Simulation summary

1. SnNi2Pu2 (space group P4/mbm): r²SCAN net magnetic moment μ 0.00 μB/atom
2. TcCdBi2O6 (space group R3): r²SCAN net magnetic moment μ 0.00 μB/atom
3. UFe3B2 (space group P6/mmm): r²SCAN net magnetic moment μ 0.20 μB/atom
4. ZnFeSnO4 (space group Imma): r2SCAN+U net magnetic moment μ 0.00 μB/atom
5. PuLi5O5 (space group C2/m): r²SCAN net magnetic moment μ 0.00 μB/atom
6. TiMoTe3F (space group P3m1): r2SCAN+rVV10 net magnetic moment μ 0.17 μB/atom
7. Ba2ScMoO6 (space group P42/mnm): r2SCAN+U net magnetic moment μ 0.10 μB/atom
8. V7Zn (space group R-3m): r²SCAN net magnetic moment μ 0.06 μB/atom
9. GaIrCrTi (space group F-43m): r²SCAN net magnetic moment μ 0.00 μB/atom
10. CoPO3F·3H2O (space group P-1): r2SCAN+U+rVV10 net magnetic moment μ 0.00 μB/atom
11. Al4Pd5Hf (space group P4/mmm): r²SCAN net magnetic moment μ 0.00 μB/atom
12. Pt3Mn (space group Cmmm): r²SCAN net magnetic moment μ 0.00 μB/atom [experiment: Pt3Mn (Pm-3m): net moment 1.01 μB/atom (give or take 0.08, on a bulk sample)]
13. Ru2MnMg (space group P4/mmm): r²SCAN net magnetic moment μ 0.00 μB/atom
14. UNiKS4 (space group P21/m): r²SCAN net magnetic moment μ 0.00 μB/atom
15. SrCuAtO6 (space group P312): r2SCAN+U net magnetic moment μ 0.00 μB/atom
16. Np2SrRb2O7 (space group I4/mmm): r²SCAN net magnetic moment μ 0.00 μB/atom
17. La2Mg4CoPt (space group Amm2): r²SCAN net magnetic moment μ 0.16 μB/atom
18. Rb2CaVCl6 (space group Fm-3m): r2SCAN+U+rVV10 net magnetic moment μ 0.00 μB/atom
19. CrNi12Ga3 (space group P4/mmm): r²SCAN net magnetic moment μ 0.05 μB/atom
20. Ir3S8 (space group R-3): r²SCAN net magnetic moment μ 0.00 μB/atom
21. K2Pu3O14Se2 (space group P-1): r²SCAN net magnetic moment μ 0.29 μB/atom
22. PuCrGa2O8 (space group Cmmm): r²SCAN net magnetic moment μ 0.33 μB/atom
23. Ga6Ni5Co (space group Immm): r²SCAN net magnetic moment μ 0.00 μB/atom
24. Np2MnLiO8 (space group Cmmm): r²SCAN net magnetic moment μ 0.00 μB/atom
25. PuCu2Ba3O9 (space group C2/m): r²SCAN net magnetic moment μ 0.00 μB/atom
26. AuCo2Sc4 (space group R-3m): r²SCAN net magnetic moment μ 0.00 μB/atom
27. GdMg3 (space group Fm-3m): r²SCAN net magnetic moment μ 0.00 μB/atom
28. UHgTl2Br8 (space group P2/m): r2SCAN+U net magnetic moment μ 0.17 μB/atom
29. FeKCs2OF5 (space group I4mm): r2SCAN+U net magnetic moment μ 0.00 μB/atom
30. NpCdO4 (space group Cmmm): r2SCAN+U net magnetic moment μ 0.00 μB/atom
31. Y2La8Ca (space group C2/m): r²SCAN net magnetic moment μ 0.00 μB/atom
32. Ru2Br5Cl (space group Amm2): r2SCAN+rVV10 net magnetic moment μ 0.00 μB/atom